Computed values

Q: What does PET-OMAD-S (machine-learned potential) give for PbSi2Ge3 [C222, #21] (+3% biaxial strain in the (010) plane)?
A: The energy difference ΔE with respect to the unstrained lattice is 10.70 meV atom⁻¹ and the mean in-plane stress σ∥ (positive = tensile) is 2.311 GPa.

Task: estimate the PET-OMAD-S+D3(BJ) (machine-learned potential) result for Al4Se3S [P3m1, #156].
Answer: frequency of the lowest Γ-point optical mode (negative values denote imaginary frequencies) 20.96 1/cm

Task: estimate the MACE-MPA-0 (machine-learned potential) result for MgSiO3 [Cm] (at 5 GPa).
Answer: volume 9.7 A^3/atom
As measured, MgSiO3 (Pbca) at ambient pressure has a volume of 10.41 Å³/atom (diffraction).

Q: What does rVV10 give for SiSn [Imm2, #44] (+1.2% biaxial strain in the (001) plane)?
A: The calculated energy gap is 0.00 eV.

Task: estimate the PBEsol result for CaAgZn [C2/m, #12] (+1.5% biaxial strain in the (001) plane).
Answer: a-axis length 10.71 Å, unit-cell edge length b 4.620 Å, unit cell dimension c 7.212 Å, density ρ 5.497 g/cm3, average distance from each atom to its closest neighbor 2.784 Å and minimum first-shell distance around Ca 3.104 Å

Q: What does SevenNet-l3i5 (machine-learned potential) give for HfZrN2 [Cm, #8]?
A: The VRH shear modulus G is 123.6 GPa, the VRH Young's modulus is 318.9 GPa, the largest normal-mode wavenumber at the simulation cell's Brillouin-zone center is 506.6 1/cm, the total energy with respect to the C2/m-ordered phase is -1.546 meV atom⁻¹, the Poisson's ratio (Voigt–Reuss–Hill average) is 0.289 and the longitudinal sound velocity vl (polycrystalline) is 6.356 km s⁻¹.

Q: What does r2SCAN give for fluorite-type PtAl2 [Fm-3m, #225] (+2% biaxial strain in the (001) plane)?
A: The calculated energy gap is 0.00 eV.
Experiment gives unstrained PtAl2 (Fm-3m) a band gap of 0 eV (a metal, no gap).

Q: What does LDA give for a two-dimensional crystal of InSbTe3 (remark: doubtful)?
A: The E_vac − E_VBM is 5.07 eV.

Q: What does PBEsol give for LaAg [Pm-3m, #221] (on the lattice of ScAg)?
A: The (ρλ)_avg over directions is 6.137 10⁻¹⁶ Ω m².

Task: estimate the PBEsol result for Sr2HfTiO6 [P4/mmm, #123].
Answer: a-axis length 5.640 Å, unit cell dimension c 4.019 Å, density ρ 6.463 g/cm3, average distance from each atom to its closest neighbor 2.137 Å, minimum first-shell distance around Ti 1.941 Å and largest Ti–ligand distance in the first coordination shell 2.009 Å

Q: What does PBEsol give for InF3 [Pm-3m, #221] (on the lattice of ScF3)?
A: The bulk modulus B is 139 GPa.

Q: What does LDA give for Li2LaIn [Fm-3m]?
A: The calculated energy gap is 0.00 eV.

Task: estimate the rSCAN result for BiAl3O6 [Pm, #6] (remark: doubtful).
Answer: mh* (harmonic average over directions) 3.240 m_0

Q: What does PBEsol give for CdHgSSe [P3m1, #156]?
A: The density ρ is 6.550 g/cm3, the average distance from each atom to its closest neighbor is 2.563 Å, the a-axis length is 4.238 Å, the unit cell dimension c is 6.912 Å and the mean distance between the mercury site and the 4 closest atoms is 2.593 Å.

Q: What does MACE-MPA-0 (machine-learned potential) give for YAu2Si2 [I4/mmm, #139]?
A: The formation energy per atom is -0.56 eV/atom.

Task: estimate the PBEsol result for CeLaFe2Pb2 [P4mm, #99] (remark: doubtful).
Answer: DOS near EF (about ±0.2 eV) 1.861 states/eV per atom, DOS spin polarization near EF -49.61 % and highest spin moment of any atom 1.926 μ_B